HSE06+BSE run on tetragonal CaWO4 (No. 88), -1.5% uniaxial strain along [001] finished: ground-state direct-exciton binding energy = 1.466 eV, excitation energy of the lowest-lying bright excitonic state = 4.652 eV, RI at 589 nm (incl. excitons) = 2.023; vs observed: unstrained CaWO4 (I41/a): refractive index 1.94 (at 420 nm)
optB88-vdW run on BiInSb2S6 (R3m) (remark: doubtful: it includes the strain energy of another functional's geometry) finished: formation enthalpy = -0.48 eV atom⁻¹
DFT (PBEsol) run on monoclinic AlGa3S4Te2 (No. 8) finished: total (electronic + ionic) dielectric constant = 9.3
HSE06 hybrid DFT run on L12 Ni3Al, +0.8% biaxial strain in the (001) plane finished: electronic density of states near the Fermi level (within about 0.2 eV) = 0.221 states/eV per atom, spin polarisation near the Fermi level = 19.78 %, largest local magnetic moment (spin contribution) = 0.532 μB, E(ε) − E(0) = 0.881 meV per atom, avg. in-plane stress (+ = tension) = 1.633 GPa; vs observed: unstrained Ni3Al (cubic Cu3Au type (L1_2), Pm-3m): ordered moment 0.075 μB (for Ni, magnetisation)
r2SCAN meta-GGA run on cubic ScPdZnSn (No. 216) finished: electronic density of states near the Fermi level (within about 0.2 eV) = 0.410 states/eV per atom, ⟨vF⟩ = 6.749 10⁵ m/s, intraband plasma frequency ωp (isotropic average) = 5.501 eV, orientationally averaged ρλ figure of merit = 12.20 10⁻¹⁶ Ω m²
DFT (PBEsol) run on BaRaSr4S6 (C2/m) finished: hole conductivity effective mass (directional harmonic mean) = 0.518 m0, G_Hill = 30.11 GPa, polycrystalline Young's modulus (Hill) = 75.15 GPa, highest zone-center phonon frequency of the computed cell = 254.6 cm-1, mixing energy relative to RaSr2S3 and BaSr2S3 in the P-3m1 structure = 1.378 meV per atom, νH = 0.248
PET-OMAD-S (machine-learned potential) run on CdHg2Be2Te5 (R3m) finished: bulk modulus = 45 GPa
PET-OMat-S (machine-learned potential) run on trigonal HgZn3Se3Te (No. 156) (remark: without LO-TO splitting) finished: highest optical phonon frequency at Γ = 209 cm-1
PET-OMat-S+D3(BJ) (machine-learned potential) run on trigonal InSBr (No. 156) finished: directionally averaged lattice thermal conductivity κL at 300 K = 1.414 W/mK, phonon thermal conductivity perpendicular to the c-axis at 300 K = 1.877 W/mK, lattice thermal conductivity parallel to c (300 K) = 0.490 W/mK, average lattice thermal conductivity of the isotopically pure crystal at 300 K = 1.423 W/mK
optB88-vdW run on ZrV4Hf (F-43m), on the lattice of ZrV4W (remark: doubtful: the average over energy may be far from the value at the Fermi level itself, and can even change the other way) finished: electronic density of states near the Fermi level (within about 0.2 eV) = 1.697 states/eV per atom
B3PW91 run on Zn2GeTe4 (I-42m), -0.75% uniaxial strain along [100] finished: calculated band-gap energy = 1.72 eV
r2SCAN meta-GGA run on tetragonal RhZnAl4 (No. 141) finished: electronic density of states near the Fermi level (within about 0.4 eV) = 0.359 states/eV per atom
PBEsol on HSE06 bands + spin-orbit coupling run on wurtzite CdS (No. 186) finished: basal-plane hole mobility at 300 K = 26.12 cm2/V·s, μh along c at 300 K = 19.49 cm2/V·s, longitudinal hole mobility μh (along the stress, T = 300 K) = 19.49 cm2/V·s, average μh normal to the stress axis at 300 K = 26.12 cm2/V·s; vs observed: hole mobility 15 cm²/(V s) (in the basal plane, 295 K, drift mobility, time of flight), hole mobility 50 cm²/(V s) (wurtzite, 300 K), hole mobility 0.005 m²/(V s) (300 K, pure)
r2SCAN+D3(BJ) run on triclinic PdPtSn2S8 (No. 2), +3.6% biaxial strain in the (100) plane finished: E(ε) − E(0) = 29.25 meV per atom, avg. in-plane stress (+ = tension) = 6.033 GPa
BEEF-vdW run on ZnN (F-43m), on the lattice of CoN (remark: without LO-TO splitting) finished: highest optical phonon frequency at Γ = 594 cm-1
r2SCAN+rVV10 run on tetragonal ZrTiAu8 (No. 83) (remark: doubtful: it includes the strain energy of another functional's geometry) finished: mixing energy relative to TiAu4 and ZrAu4 in the I4/m structure = 0.782 meV per atom